At the SevenNet-l3i5+D3(BJ) (machine-learned potential) level, tausonite (SrTiO3) shows a volume of 12.0 Å^3/atom. In experiments on SrTiO3 (Pm-3m), the volume is 11.85 Å³/atom (diffraction).
At the HSE06 hybrid DFT level, rhombohedral CaSnCl6 [R-3] (keeping the CaTiCl6 lattice) shows an elastic stiffness constant C33 of 48.77 GPa, an elastic stiffness constant C44 of 20.44 GPa, a VRH Poisson's ratio of 0.266, a longitudinal sound velocity vl (polycrystalline) of 3.784 km/s, a polycrystalline shear wave velocity of 2.137 km/s and a Debye temperature from elastic constants of 238.9 K.
According to DFT (PBEsol), UPt4Cd [F-43m] (remark: not the ground state) has a DOS within ~0.2 eV of EF of 1.587 states/eV per atom, a spin polarisation in the vicinity of the Fermi level of 60.04 %, a largest on-site spin moment of 1.626 Bohr magnetons, a Voigt–Reuss–Hill shear modulus of 90.48 GPa, a Young's modulus E in the Hill approximation of 235.7 GPa and an elastic stiffness constant C11 of 287.3 GPa.
At the MS-PBEl level, tetragonal FePt6Zn [P4/mmm] shows a DOS within ~0.2 eV of EF of 0.749 states/eV per atom, a spin polarisation in the vicinity of the Fermi level of 12.75 % and a largest on-site spin moment of 3.426 Bohr magnetons.
At the DFT (PBEsol) level, Ga2O6BrCl [R3m] shows a theoretical E_gap of 2.49 eV.
At the DFT-LDA level, δ′-Ti2N [I41/amd] (-1.2% uniaxial strain along [001]) shows a DOS within ~0.2 eV of EF of 0.454 states/eV per atom.
According to GFN1-xTB (tight binding), Pd8Ag [I4/mmm] (+3.6% biaxial strain in the (001) plane) has a volume of 16.3 Å^3/atom.
At the TPSS level, trigonal SnGe2O6 [P-31m] shows an effective mass of electrons of 0.18 m₀.